DFT results

When the (110) surface of cadmium telluride (CdTe) (Pnma, No. 62) (7.9 Å thick film) is calculated with PBEsol+D3(BJ) (remark: doubtful: it includes the strain energy of another functional's geometry), the surface energy σ is 0.45 J m-2.
When the (110) surface of post-perovskite magnesium metagermanate (Cmcm, No. 63) (10.8 Å thick film) is calculated with HSE, the E_vac − E_VBM is 7.24 eV.
When Fe₂Pd₃Ni (C2/m, No. 12) is calculated with GGA-PBEsol, the unit-cell edge length a is 8.231 angstrom, the unit cell dimension b is 3.772 angstrom, the c-axis lattice parameter is 5.260 angstrom, the volumetric mass density is 10.39 g/cm³, the average nearest-neighbor distance is 2.606 angstrom and the lattice angle β of the conventional cell is 106.6 deg.
We ran HSE on an In-for-Zn substitution (In_Zn) (8-fold site) in Ru₉Zn₇Sb₈ (Fm3̄m, No. 225) (1 out of 7) and found that its substitution energy E_sub is 0.87 eV.
When the (001) surface of YAgS2 (P-421m) (4.1 Å film) is calculated with HISS, the calculated band gap is 3.90 eV.
When the (110) surface of calcium pyrovanadate (Ca₂V₂O₇) (C2/m, No. 12) (5.6 Å thick film) is calculated with GW (G0W0 from PBE), the calculated band gap is 6.86 eV. Experiment gives bulk Ca2V2O7 (P-1) a band gap of 2.67 eV (powder, UV-visible absorption edge).
When the (11-20) surface of LaAuAs (P3m1) (6.6 Å film) is calculated with MS-PBEl, the density of states within about 0.2 eV of the Fermi energy is 0.445 states/eV per atom.
When Zr₄PdAu (P4/mmm, No. 123) is calculated with HSE, the density of states within about 0.4 eV of the Fermi energy is 0.463 states/eV per atom.
When the (110) surface of CaAg₂In (Fm3̄m, No. 225) (9.8 Å thick film) is calculated with HSE (remark: doubtful), the WF is 3.20 eV.
When Pt₆Te₇I (Pm, No. 6) (middle pair) is calculated with r²SCAN, the density of states within about 0.4 eV of the Fermi energy is 0.399 states/eV per atom and the E(pair) − E(isolated defects) is 0.001 eV.
When YScAlIn₃Te₆ (C2, No. 5) is calculated with LAK (remark: doubtful: it includes the strain energy of another functional's geometry), the alloy formation enthalpy from the C2/m parent compounds YSc₂In₃Te₆ and YAl₂In₃Te₆ is 6.056 meV atom⁻¹.
We ran GGA-PBEsol on Y₇Co₂Te₂ (Imm2, No. 44) and found that its density of states within about 0.4 eV of the Fermi energy is 0.910 states/eV per atom.
When Ga substituting for Al in HfAuAl (F-43m) (1 in 16) is calculated with HSE, the calculated largest energy gap near the Fermi level is 0.924 eV and the calculated energy separation between the highest filled and lowest empty states is 0.924 eV.
When the (100) surface of Ag₈Sb (I4/mmm, No. 139) (4.3 Å thick film) is calculated with LDA, the density of states within about 0.2 eV of the Fermi energy is 0.376 states/eV per atom.
When a P-for-N substitution (P_N) in antiperovskite Sr₃NBi (1 out of 7) is calculated with r2SCAN+D3(BJ)-ATM, the substitution energy E_sub is 0.17 eV.
We ran GGA-PBEsol on a neutral H interstitial in Fe4CoPd2Ni (P4/mmm) (32-atom cell) and found that its maximum host-atom displacement Δr_max is 0.045 angstrom.
When ZrTi3B2 (Cm) is calculated with SevenNet-l3i5 (machine-learned potential), the bulk modulus B is 141 GPa.
We ran GGA-PBEsol on RbKMgSnTe₄ (I222, No. 23) and found that its hole effective mass mh* harmonically averaged over directions is 0.636 m0, its shear modulus (VRH average) is 10.85 GPa, its Young's modulus E in the Hill approximation is 27.26 GPa, its highest Gamma-point phonon wavenumber of the calculated cell is 247.2 1/cm, its alloy formation enthalpy from the I4̄2m parent compounds K₂MgSnTe₄ and Rb₂MgSnTe₄ is 2.009 meV atom⁻¹ and its ν_VRH is 0.256.
We ran EAM (force field) on Ni₈CuAu₂ (C2/m, No. 12) and found that its vt (polycrystal) is 2.142 km/s and its Debye temperature from elastic wave velocities is 312.5 K.
When neutral S on the Mo site (S_Mo) (next to 3 S and 3 Se) in WMo₂S₃Se₃ (P3m1, No. 156) (simulation box of 36 atoms) is calculated with DD-RSH-CAM (remark: doubtful), the calculated largest energy gap near the Fermi level is 0.658 eV, the calculated energy separation between the highest filled and lowest empty states is 0.658 eV and the net μ_spin per cell is 2 μB.
When S substituting for N in W2N (P63/mmc) (1 in 8) is calculated with HSE, the density of states within about 0.4 eV of the Fermi energy is 0.412 states/eV per atom.
We ran r²SCAN on a Si-for-Al substitution (Si_Al) (5-fold site) in Ca₂MgZn₄Al₃ (C222, No. 21) (1 out of 9) and found that its density of states within about 0.4 eV of the Fermi energy is 0.380 states/eV per atom.
When a neutral La vacancy (V_La) (site 1 of 2) in La₃PSe₂ (Immm, No. 71) (30-atom simulation cell, with respect to the elemental phases) is calculated with MACE-MPA-0 (machine-learned potential), the ΔEf is 2.65 eV.
When the (100) surface of BaCaZnBi2 (Cmc21) (4.8 Å film) is calculated with r2SCAN+SOC (remark: doubtful: it includes the strain energy of another functional's geometry), the surface energy σ is 0.60 J m-2.